With rVV10, we obtain for orthorhombic tungstyl chloride (Cmcm, orthorhombic) (remark: without LO-TO splitting) a highest Γ-point phonon frequency of 752 cm-1.
With HSE, we obtain for orthorhombic Cd3Hg2S4Te (Imm2, orthorhombic) (biaxially strained by -1.5% in the (100) plane) a computed band gap of 0.79 eV.
With r²SCAN+rVV10, we obtain for trigonal ZnSbP (P3m1, trigonal) (in the HgSbP lattice) a lowest Γ-point phonon frequency excluding acoustic modes (imaginary reported as negative) of 71.42 cm-1.
Calculations on ZnV2O6 (C2) with GGA-PBEsol (remark: doubtful) yield a unit-cell edge length a of 9.893 angstrom and a first-shell Zn bond distance (max.) of 1.955 angstrom.
Calculations on tetragonal MgZn2O3 (I-4m2, tetragonal) (at a pressure of 6 GPa) with GGA-PBEsol yield a lowest Γ-point phonon frequency excluding acoustic modes (imaginary reported as negative) of 112.9 cm-1, a directionally averaged lattice thermal conductivity κL at room temperature of 30.75 W/m-K, a lattice thermal conductivity perpendicular to the c axis at room temperature of 34.16 W/m-K and a directionally averaged lattice thermal conductivity at room temperature without isotope scattering of 33.37 W/m-K.
With r²SCAN, we obtain for tetragonal PdNiSi (P4/nmm, tetragonal) (in the PdNiGe lattice) an intrinsic resistivity at 300 K of 13.0 μΩ-cm.
Calculations on rhombohedral GeSi3 (R3m, rhombohedral) (biaxially strained by +0.8% in the (0001) plane) with PBE0 yield a computed smallest valence-to-conduction band gap at the same k-point of 2.292 eV.
Calculations on orthorhombic Ga3AlP4 (Pmm2, orthorhombic) with GFN1-xTB (tight binding) yield an atomic volume of 22.2 A^3/atom.
Calculations on BaLa2SnO6 (R3) (+3% uniaxial strain along [0001], other dimensions held) with r²SCAN yield a mean NN distance of 2.217 angstrom, a minimum distance from O to its nearest neighbors of 2.104 angstrom and a first-shell O bond distance (max.) of 2.549 angstrom.
With r²SCAN, we obtain for tetragonal SrLa2S2H4 (I4/mmm, tetragonal) (remark: doubtful: two programs disagree under PBEsol) an average electron effective mass of 1.06 m_0.
Calculations on NaMoCl6 (R-3) with LDA yield an average DOS within approximately ±0.2 eV of the Fermi level of 0.635 states/eV per atom, a spin polarization around the Fermi energy of 87.65 % and a largest single-site spin moment (m_max) of 0.794 μ_B.
Calculations on trigonal In3GaAl2N6 (P3m1, trigonal) (biaxially strained by -2.4% in the (0001) plane) with PET-OMAD-S (machine-learned potential) yield a lowest Γ-point phonon frequency excluding acoustic modes (imaginary reported as negative) of 49.65 cm-1.
Calculations on monoclinic Ca2Zn2S3Se (Pm, monoclinic) with HSE yield a computed smallest valence-to-conduction band gap at the same k-point of 2.623 eV.
With rMS-RPBEl, we obtain for tetragonal CaMg2Cu3 (P4/mmm, tetragonal) a computed band gap of 0.00 eV.
With HLE17, we obtain for triclinic CaMg3Sb2N6 (P1, triclinic) an average electron effective mass of 0.31 m_0.
Calculations on tetragonal Hf3Co2Cu (P4/mmm, tetragonal) with MS-PBEl yield an atomic volume of 15.6 A^3/atom.
With HSE, we obtain for tetragonal Pd4PtAg4 (I4/mmm, tetragonal) (uniaxially strained by -1% along [001]) a computed band gap of 0.00 eV.
Calculations on hexagonal Nb4MoC2N3 (P-6m2, hexagonal) with GGA-PBEsol yield a bulk modulus B0 of 333 GPa.
Calculations on BePb2SSe2 (P-3m1) with MS1 yield an atomic volume of 23.1 A^3/atom.
Calculations on monoclinic lutetium orthotantalate (P2/c, monoclinic) (+2.4% strain along the [010] axis, no transverse cell relaxation) with PET-MAD-S 1.6 (machine-learned potential) yield a lowest Γ-point phonon frequency excluding acoustic modes (imaginary reported as negative) of 83.55 cm-1.
With r²SCAN, we obtain for orthorhombic W3NbC2N2 (Pmm2, orthorhombic) (in the Ta3NbC2N2 lattice) an average DOS within approximately ±0.2 eV of the Fermi level of 0.287 states/eV per atom.
With GGA-PBEsol, we obtain for orthorhombic V3Re (Cmmm, orthorhombic) an atomic volume of 13.2 A^3/atom.
Calculations on orthorhombic platinum digermanide (Pnnm, orthorhombic) (uniaxially strained by +3.6% along [001]) with r²SCAN+SOC yield an average DOS within approximately ±0.2 eV of the Fermi level of 0.422 states/eV per atom.
Calculations on rhombohedral CSi9 (R3m, rhombohedral) with PET-MAD-S 1.6 (machine-learned potential) yield a lowest Γ-point phonon frequency excluding acoustic modes (imaginary reported as negative) of 88.87 cm-1.
With HISS, we obtain for HfNbCGa (P63mc) (on the lattice of HfNbCSn) an average DOS within approximately ±0.2 eV of the Fermi level of 0.246 states/eV per atom.
With BLYP+U, we obtain for wolframite nickel tungsten oxide (+3% biaxial (100) strain at constant perpendicular cell length) (remark: not the ground state) a largest single-site spin moment (m_max) of 1.789 μ_B. When NiWO4 (P2/c) is measured, the ordered moment is 2.25 μB (for Ni, by neutron diffraction, on a single crystal).
Calculations on wurtzite SiGe (P6_3mc, hexagonal) with GFN1-xTB (tight binding) yield an ω_max(Γ) of the simulation cell of 332.9 cm-1 and a mixing energy relative to Si and Ge in the P63/mmc structure of -49.62 meV/atom.
With GGA-PBEsol, we obtain for rhombohedral SrAg2Ga (R-3m, rhombohedral) a ΔEf of -0.26 eV/atom.
Calculations on Mg2Cd3Se5 (I-4m2) with PET-OMAD-S (machine-learned potential) yield an elastic stiffness coefficient c44 of 19.92 GPa, a VRH Poisson's ratio of 0.375, a polycrystalline P-wave velocity of 3.763 km/s, a polycrystalline transverse sound velocity of 1.685 km/s and a θD from the mean sound velocity of 187.9 K.
Calculations on monoclinic CdHg2ZnS3Se (Pm, monoclinic) with GGA-PBEsol yield a bulk modulus B0 of 61 GPa.
With vdW-DF3-opt2, we obtain for WC-type niobium(III) nitride (uniaxially strained by -3% along [11-20]) an atomic volume of 10.6 A^3/atom. In the lab, unstrained NbN (P-6m2) shows a volume of 10.44 Å³/atom (diffraction).
With GGA-PBEsol, we obtain for trigonal AlAg2InO4 (P-3m1, trigonal) an elastic stiffness coefficient c33 of 405.3 GPa, an elastic stiffness coefficient c44 of 13.83 GPa and a VRH Poisson's ratio of 0.371.